Calculated properties

[PET-OMat-S (machine-learned potential)] Nb2W4C3N3 in P3m1: bulk modulus K = 341 GPa
[GGA-PBEsol] Lu2IrCo in P4/mmm, on the lattice of Sc2IrCo: DOS near EF (about ±0.2 eV) = 0.429 states/eV per atom, average Fermi velocity = 4.675 10⁵ m/s, magnetocrystalline anisotropy energy E_MCA (positive favors an easy axis) = -0.013 meV/atom, magneto-crystalline anisotropy energy (MAE) per volume (positive values favour an easy axis) = -0.134 MJ/m³, μ_orb of the most magnetic element = 0.012 μB
[GGA-PBEsol] tetragonal AlMnNi6 in No. 123, in the MnNi6In lattice: total magnetic moment per atom = 0.7 Bohr magnetons per atom [expt.: unstrained AlMnNi6 (alloy, Pm-3m): saturation moment per atom = 0.4662 μB (vibrating sample magnetometer down to 4.2 K)]
[GGA-PBEsol] orthorhombic Co2NbRu4Ti in No. 25: DOS near EF (about ±0.2 eV) = 1.182 states/eV per atom
[DFT-LDA] cubic Pb2Rh in No. 225: C44 = 21.81 GPa, Poisson's ratio (Voigt–Reuss–Hill average) = 0.372, polycrystalline longitudinal sound velocity = 3.303 km s⁻¹, vt (polycrystal) = 1.492 km s⁻¹, elastic Debye temperature θD = 175.1 K
[GGA-PBEsol] orthorhombic Ni3Sb2 in No. 72 (remark: without LO-TO splitting): highest phonon wavenumber at q = 0 (without LO–TO splitting) = 315 cm^-1
[MN15] monoclinic zirconium dioxide, under +2.25% shear between [100] and [010]: calculated Eg (direct) = 7.096 eV [expt.: unstrained ZrO2 (monoclinic, P21/c): smallest direct gap = 5.3 eV (electron energy loss spectroscopy)]
[SevenNet-0 (machine-learned potential)] tetragonal Al4Co5NiTi2 in No. 139, uniaxial strain ∥ [001]: +0.5%: E(ε) − E(0) = 0.107 meV/atom, uniaxial tensile stress (negative in compression) = 0.547 GPa
[vdW-DF2] monoclinic C22H18B2 in No. 14 (remark: doubtful): hole effective mass (harmonic mean over directions) = 3.425 mₑ
[LMBJ] rhombohedral AgF7In2 in No. 166, uniaxial ε_[0001] = -2.25%, ε⊥ = 0: calculated Eg (direct) = 3.066 eV
[GFN1-xTB (tight binding)] monoclinic Mo4S6SeTe in No. 6 (remark: doubtful: it relaxed to a cell whose proportions differ from the given one's by over 8%): hole effective mass (harmonic mean over directions) = 1.040 mₑ, G_VRH = 31.67 GPa, VRH-averaged elastic modulus E = 80.18 GPa, Poisson's ratio (Voigt–Reuss–Hill average) = 0.266
[optPBE-vdW] cubic Co2Zr in No. 227: wavenumber of the lowest-lying optical phonon at the Brillouin zone centre (negative if imaginary) = 90.95 cm^-1
[GGA-PBEsol] V2NiRh in Cmcm: volume = 12 Å³ per atom
[GGA-PBEsol] hexagonal NpBr3 (neptunium tribromide) in No. 176, under biaxial strain of +2.4% in the (0001) plane: strain perpendicular to the (0001) plane = -2.588 %
[r²SCAN] monoclinic Ag10AuPt in No. 8, uniaxial strain ∥ [010]: -0.8%: maximum distance from Au to its first-shell neighbors = 2.902 Å, avg. transverse strain εT = 0.245 %
[DFT-LDA] cubic Co4FeTa in No. 216, in the HfFeCo4 lattice: DOS near EF (about ±0.2 eV) = 1.433 states/eV per atom, near-EF spin polarization = -57.82 %, maximum atom-resolved spin moment = 2.531 μB